DFT results

MACE-MPA-0 (machine-learned potential) predicts that v_P^× in hexagonal AlBNP (space group P-6m2, #187) (under +1.5% of biaxial strain in the (0001) plane (on the ordered crystal's own axes), 48-atom cell, from the pure elements) (remark: doubtful: it includes the strain energy of another functional's geometry) has an E_form of 5.24 eV.
HSE06@PBE predicts that tetragonal GeS2 (110) (space group I-42d, #122) (13.8 Å film) has a VBM depth below vacuum of 7.41 eV.
PBE0@PBE predicts that v_O^× (site 2 of 2) in orthorhombic BaSnO3 (space group Cmmm, #65) (under -1.2% of biaxial strain in the (110) plane, 30-atom cell) has a calculated maximum bandgap in the neighbourhood of the Fermi energy of 1.824 eV and a calculated E_gap (HOMO-LUMO) of 1.824 eV. Measurements on undoped BaSnO3 (cubic perovskite, Pm-3m) find a band gap of 3.0 eV (indirect, approximate).
PBE predicts that v_Mn^× in orthorhombic MnSiO4 (space group Cmmm, #65) (36-atom cell, from the pure elements) has an E_form of 8.71 eV.
PBE predicts that cubic InBi (110) (space group F-43m, #216) (7.3 Å film) has a mean NN distance of 2.959 Å, a film thickness measured between the outermost atomic centers of 5.388 Å and a separation of the closest pair of atoms of 2.954 Å.
GFN1-xTB (tight binding) gives monoclinic In2GaAlN4 (space group Cm, #8) a volume per atom of 14.8 Å³/atom.
vdW-DF-C09 gives O substituting for P in a sheet of P (under +0.8% of biaxial strain in its plane, 1 in 32) a calculated maximum bandgap in the neighbourhood of the Fermi energy of 0.757 eV and a calculated E_gap (HOMO-LUMO) of 0.000 eV.
PBE gives rutile ZnF2 (001) (7.9 Å film) a calculated smallest direct gap of 3.610 eV. In the lab, bulk ZnF2 (P42/mnm) shows a band gap of 7.0 eV.
PBEsol predicts that GaAs (110) (10.0 Å film) has an EA of 4.27 eV. When the (110) surface of GaAs (F-43m) is measured, the electron affinity is 4.07 eV (single crystal, (110) face, photoelectric threshold minus gap).
LDA predicts that trigonal In3NAs2 (space group P3m1, #156) has a lattice parameter a of 3.990 Å, a c lattice constant of 10.00 Å, a mass per unit volume of 6.122 g/cc, a mean NN distance of 2.377 Å and a separation of the closest pair of atoms of 2.140 Å.
SevenNet-l3i5 (machine-learned potential) predicts that hcp Re (10-10) (space group P63/mmc, #194) (11.9 Å film) has a surface energy of 2.49 J m⁻².
HSE03 predicts that rhombohedral NiBr2 (space group R-3m, #166) has a max. atomic spin moment m_s of 1.584 Bohr magnetons. When it is measured, the ordered moment is 2 μB (for Ni).
PBEsol predicts that v_As^× (site 6 of 7) in monoclinic Ga6AlAs7 (space group Cm, #8) (42-atom cell, from the pure elements) has an E_form of 3.10 eV.
PBEsol gives CsRbPt3S4 (space group Fmm2) a hole effective mass m_h* harmonically averaged over directions of 1.143 m_e, a G_VRH of 9.31 GPa, a modulus of elasticity (Hill average) of 24.77 GPa, an ω_max(Γ) of the simulation cell of 390.8 1/cm, an E_mix (ref. Cs2Pt3S4 and Rb2Pt3S4, both Fmmm) of 1.588 meV/atom and a Poisson's ratio (Voigt–Reuss–Hill average) of 0.331.
MACE-MPA-0 (machine-learned potential) predicts that monoclinic In2SiGeO7 (space group Cm, #8) has a speed of sound (shear waves, polycrystal) of 3.172 km s⁻¹ and a Debye temperature from elastic constants of 450.5 K.
r²SCAN gives TaTi2Si3C6 (space group P3m1) a formation energy of -0.25 eV per atom.